Simulation summary

r2SCAN meta-GGA predicts that fcc yttrium dihydride has a density of states within about 0.4 eV of the Fermi level of 0.215 states/eV per atom, a Drude plasma energy (mean over directions) of 4.744 eV and a resistivity times mean free path, ρλ (mean over directions) of 15.08 10⁻¹⁶ Ω m². Measurements on YH2 (Fm-3m) find a plasma energy of 4.45 eV (film, ellipsometry).
OFR2 gives LaCeIr2Ga6 [Amm2] a density of states within about 0.4 eV of the Fermi level of 1.128 states/eV per atom and an energy of mixing from LaIrGa3 and CeIrGa3 in the I4mm structure of 5.383 meV/atom.
DFT (PBEsol) gives tetragonal AuGe2Ni2Rh [P4mm] a density of states within about 0.4 eV of the Fermi level of 0.254 states/eV per atom and a highest zone-centre vibration of the computed cell of 308.7 cm⁻¹.
r2SCAN meta-GGA gives tetragonal BCMn4 [I422] a density of states within about 0.4 eV of the Fermi level of 1.104 states/eV per atom and a highest zone-centre vibration of the computed cell of 635.4 cm⁻¹.
HSEsol gives orthorhombic Cu4InPd [Cmmm] a density of states within about 0.4 eV of the Fermi level of 0.263 states/eV per atom.
HSE06 hybrid DFT predicts that hexagonal Co6GaSi4Zn [P6/mmm] (remark: doubtful: the cells may be in different spin or electronic states, so their differences needn't come from the stated change) has a density of states within about 0.4 eV of the Fermi level of 0.245 states/eV per atom and a largest spin moment on one atom of 1.241 μB.
r2SCAN meta-GGA predicts that MoAl5 [R-3c] has a density of states within about 0.4 eV of the Fermi level of 0.257 states/eV per atom.
vdW-DF-cx predicts that tetragonal manganese mononitride [I4/mmm] has a density of states within about 0.4 eV of the Fermi level of 0.535 states/eV per atom and a largest spin moment on one atom of 2.947 μB. As measured, MnN (θ, tetragonally distorted rocksalt, I4/mmm) has an ordered moment of 3.3 μB (for Mn, 298 K, neutron powder diffraction).
DFT (PBEsol) predicts that WRe2O8 [P-3m1] has a density of states within about 0.4 eV of the Fermi level of 0.334 states/eV per atom.
r2SCAN meta-GGA predicts that NbTi5C3N3 [P4mm] has a density of states within about 0.4 eV of the Fermi level of 0.322 states/eV per atom.
DFT-LDA gives 1T-TaSe2 [P-3m1] a density of states within about 0.4 eV of the Fermi level of 0.508 states/eV per atom.
DFT-LDA gives Ca4YScS6 [C2/m] a density of states within about 0.4 eV of the Fermi level of 0.343 states/eV per atom.
DFT-LDA predicts that orthorhombic ordered TiW0.5Mo0.5SSe3 [Pmm2] ((010)-plane biaxial strain: -2%) has a density of states within about 0.4 eV of the Fermi level of 0.587 states/eV per atom.
DFT (PBEsol) gives trigonal C5GeSi5Sn [P3m1] a density of states within about 0.4 eV of the Fermi level of 0.127 states/eV per atom, a shear modulus (Hill average) of 75.27 GPa, a Young's modulus (Hill average) of 195.9 GPa, an elastic constant C11 of 289.2 GPa, an elastic constant C12 of 73.84 GPa and an elastic constant C13 of 98.99 GPa.
rVV10 predicts that trigonal NbS2Se6Sn3 [P3m1] (with the lattice vectors of NbMo3S2Se6) has a density of states within about 0.4 eV of the Fermi level of 0.607 states/eV per atom.
BEEF-vdW predicts that monoclinic HfP2Y [C2/m] has a density of states within about 0.4 eV of the Fermi level of 0.349 states/eV per atom.
PBEsol+SOC predicts that rhombohedral bismuth ferrite [R-3c] has a density of states within about 0.4 eV of the Fermi level of 0.599 states/eV per atom, a largest spin moment on one atom of 3.262 μB and a largest orbital moment on one atom, in size of 0.064 μB. When BiFeO3 (rhombohedrally distorted perovskite, R3c) is measured, the ordered moment is 4.11 μB (single crystal, for Fe).
optB88-vdW predicts that InGeSb [P213] has a density of states within about 0.4 eV of the Fermi level of 0.588 states/eV per atom.
DFT-LDA gives La2AsSb [R-3m] a density of states within about 0.4 eV of the Fermi level of 0.214 states/eV per atom.
r²SCAN+SOC predicts that tetragonal Ag2AlCu [P4/mmm] has a density of states within about 0.4 eV of the Fermi level of 0.278 states/eV per atom.
DFT-LDA gives tetragonal NiRuY4 [I422] a density of states within about 0.4 eV of the Fermi level of 1.099 states/eV per atom.
DFT-LDA predicts that trigonal AuIn2Pd [P-3m1] has a density of states within about 0.4 eV of the Fermi level of 0.385 states/eV per atom.
HSE06 hybrid DFT gives cubic germanium [Ia-3] a density of states within about 0.4 eV of the Fermi level of 0.133 states/eV per atom.
DFT-LDA predicts that monoclinic ordered Zr0.5Ti0.5Ta2Mo3 [C2/m] (at 2.5 GPa) has a density of states within about 0.4 eV of the Fermi level of 1.000 states/eV per atom.